DFT results

Crystal, Symmetry, Case, Method, Remark, Result, experiment
Sc4Co7Ge6, Im-3m, -0.8% uniaxial strain along [111], DFT-LDA, -, lattice parameter a 7.650 Å; volumetric mass density 7.628 g cm⁻³; mean NN distance 2.449 Å; distance from germanium to the closest atom in its first coordination shell 2.367 Å; maximum first-shell bond length around germanium 2.419 Å; average lateral strain 0.187 %, "unstrained Sc4Co7Ge6 (U4Re7Si6 type, Im-3m): a = 7.85 Å"
Nb2Cr2CN, P4mm, -, DFT (PBEsol), -, lattice parameter a 3.037 Å; length of lattice vector c 7.214 Å; volumetric mass density 7.883 g cm⁻³; mean NN distance 2.041 Å; distance from nitrogen to the closest atom in its first coordination shell 1.972 Å; maximum first-shell bond length around nitrogen 2.253 Å, -
phosgenite-type Pb2CO3Br2, -, at 7.5 GPa, r2SCAN meta-GGA, -, lattice parameter a 8.019 Å; length of lattice vector c 8.802 Å; volumetric mass density 7.442 g cm⁻³; mean NN distance 1.987 Å; distance from bromine to the closest atom in its first coordination shell 3.030 Å; maximum first-shell bond length around bromine 3.859 Å, "Pb2CO3Br2 (phase not stated) at ambient pressure: density = 6.55 g/cm³ (single crystal, 288 K, synthetic tetragonal crystals, specific gravity); Pb2CO3Br2 (phosgenite type, P4/mbm) at ambient pressure: a = 8.354, c = 9.074 Å"
Y2Ni3PCl, R3m, -, DFT (PBE), -, lattice parameter a 5.334 Å; length of lattice vector c 15.04 Å; volumetric mass density 5.652 g cm⁻³; mean NN distance 2.391 Å, -
Pb2FeNbO6, P4/mmm, +2% uniaxial strain along [001], DFT (PBE), not the ground state, lattice parameter a 3.969 Å; length of lattice vector c 8.367 Å; volumetric mass density 8.306 g cm⁻³; mean NN distance 2.132 Å; distance from iron to the closest atom in its first coordination shell 1.984 Å; maximum first-shell bond length around iron 2.174 Å, "unstrained PbNb0.5Fe0.5O3 (alloy, rhombohedral perovskite, R3m): density = 8.47 g/cm³ (ceramic, 298 K, X-ray density, X-ray diffraction)"
Cu2CrMnO4, C2/c, -, PBE+U, -, lattice parameter a 9.768 Å; unit-cell parameter b 7.529 Å; length of lattice vector c 6.226 Å; β (conventional cell) 126.1 degrees, -
Sr2ZrNbO6, P4/mmm, -, r2SCAN meta-GGA, -, lattice parameter a 5.790 Å; length of lattice vector c 4.095 Å; volumetric mass density 5.507 g cm⁻³; mean NN distance 2.198 Å, -
Ag4Cu3In3, Amm2, at 20 GPa, DFT (PBEsol), -, lattice parameter a 4.497 Å; unit-cell parameter b 2.793 Å; length of lattice vector c 23.31 Å; volumetric mass density 10.96 g cm⁻³; mean NN distance 2.645 Å; distance from indium to the closest atom in its first coordination shell 2.579 Å, -
hexagonal WO3, P6/mmm, +1.6% uniaxial strain along [0001], DFT (PBEsol), -, lattice parameter a 7.400 Å; length of lattice vector c 3.869 Å; volumetric mass density 6.295 g cm⁻³; mean NN distance 1.912 Å; distance from tungsten to the closest atom in its first coordination shell 1.905 Å; maximum first-shell bond length around tungsten 1.935 Å, "unstrained WO3 (P21/c): density = 7.16 g/cm³ (crystalline, approximate); unstrained WO3 (P6/mmm): a = 7.298, c = 3.899 Å (diffraction)"
LaYCo4Au4As4, Pm, +1% uniaxial strain along [100], DFT (PBEsol), -, lattice parameter a 7.574 Å; unit-cell parameter b 3.740 Å; length of lattice vector c 8.350 Å; volumetric mass density 10.96 g cm⁻³; mean NN distance 2.497 Å; distance from lanthanum to the closest atom in its first coordination shell 3.014 Å, -
VHfSSe3, P3m1, +2% uniaxial strain along [11-20], PBE+D3(BJ), -, lattice parameter a 3.529 Å; length of lattice vector c 11.66 Å; volumetric mass density 6.501 g cm⁻³; mean NN distance 2.530 Å; distance from hafnium to the closest atom in its first coordination shell 2.509 Å; maximum first-shell bond length around hafnium 2.654 Å, -
trigonal Ge2Sb2Te5, -, -, rVV10, -, lattice parameter a 4.351 Å; length of lattice vector c 17.35 Å; volumetric mass density 5.996 g cm⁻³; mean NN distance 3.046 Å, "a = 4.22, c = 17.17 Å (HCP), density = 6.35 g/cm³ (trigonal, single crystal, X-ray density)"
Au2PbP2, Cmcm, -1.5% biaxial strain in the (010) plane, DFT (PBE), -, lattice parameter a 3.267 Å; unit-cell parameter b 11.62 Å; length of lattice vector c 11.16 Å; volumetric mass density 10.39 g cm⁻³; mean NN distance 2.412 Å; distance from phosphorus to the closest atom in its first coordination shell 2.213 Å, "Au2PbP2 (Cmcm): a = 3.236, b = 11.371, c = 11.218 Å (X-ray diffraction, on the paper's own axes)"
AgCuVO3, Pnna, -, PBE+U, -, lattice parameter a 5.399 Å; unit-cell parameter b 6.006 Å; length of lattice vector c 8.539 Å, -
Sn2Si3Ge5, Imm2, -, r2SCAN meta-GGA, -, lattice parameter a 4.070 Å; unit-cell parameter b 20.35 Å; length of lattice vector c 5.784 Å; volumetric mass density 4.748 g cm⁻³; mean NN distance 2.448 Å; distance from silicon to the closest atom in its first coordination shell 2.406 Å, -
Tl4V2O7, P-3m1, +1% uniaxial strain along [1-100], DFT (PBE), -, lattice parameter a 6.111 Å; length of lattice vector c 7.911 Å; volumetric mass density 6.753 g cm⁻³; mean NN distance 2.017 Å; distance from vanadium to the closest atom in its first coordination shell 1.704 Å; maximum first-shell bond length around vanadium 1.814 Å, "unstrained Tl4V2O7 (P-3m1): a = 5.939, c = 7.732 Å (293 K, diffraction); unstrained Tl4V2O7 (phase not stated): density = 8.21 g/cm³ (292 K)"
Eu3Pd20Si6, Fm-3m, -, PBE+U, -, lattice parameter a 12.43 Å, -
BaNiAuAl2, P4/nmm, -, DFT (PBE), -, lattice parameter a 4.577 Å; length of lattice vector c 10.15 Å, -
hexagonal La2O3, -, +1.5% biaxial strain in the (0001) plane, DFT (PBEsol), -, lattice parameter a 3.963 Å; length of lattice vector c 5.918 Å; volumetric mass density 6.721 g cm⁻³; mean NN distance 2.440 Å; distance from lanthanum to the closest atom in its first coordination shell 2.373 Å; maximum first-shell bond length around lanthanum 2.707 Å, "unstrained La2O3 (P-3m1): a = 3.93, c = 6.139 Å (powder X-ray diffraction), density = 6.58 g/cm³"
Li3AlGa2S6, -, 2D slab, DFT (PBEsol), -, lattice parameter a 5.462 Å; unit-cell parameter b 16.38 Å; mean NN distance 2.323 Å; thickness d from the bottommost to the topmost atom 2.641 Å, -
zinc-blende CdS, -, -, DFT (PBEsol), -, lattice parameter a 5.833 Å; volumetric mass density 4.836 g cm⁻³; mean NN distance 2.526 Å; minimum pair distance r_min around Cd sites 2.526 Å, "a = 5.82 Å (cubic, X-ray diffraction), density = 4.82 g/cm³ (cubic)"
CaYGaO4, I4mm, -, DFT (PBE), -, lattice parameter a 3.791 Å; length of lattice vector c 11.95 Å; volumetric mass density 5.079 g cm⁻³; mean NN distance 2.036 Å, -
InAlP2, R3m, +1% biaxial strain in the (0001) plane, DFT (PBE), -, lattice parameter a 4.090 Å; length of lattice vector c 79.16 Å; volumetric mass density 3.540 g cm⁻³; mean NN distance 2.450 Å; distance from indium to the closest atom in its first coordination shell 2.538 Å; maximum first-shell bond length around indium 2.586 Å, -
Tl6NbAsSe8, P-43m, -, DFT (PBE), -, lattice parameter a 8.031 Å; volumetric mass density 6.495 g cm⁻³; mean NN distance 2.728 Å; distance from selenium to the closest atom in its first coordination shell 2.373 Å; maximum first-shell bond length around selenium 2.420 Å, -